Calculated properties

Within r²SCAN, Sr2ZnTe2F2 (P-4m2, No. 115) (+3.6% isotropic strain within the (100) plane) is found to have a volume of 25.3 Å³/atom.
In the lab, unstrained ZnMoO4 (P-1) shows a volume of 14.27 Å³/atom (diffraction). Within GGA-PBEsol, ZnMoO4 (P21/c, No. 14) (-1.5% isotropic strain within the (001) plane) is found to have a volume of 25.7 Å³/atom.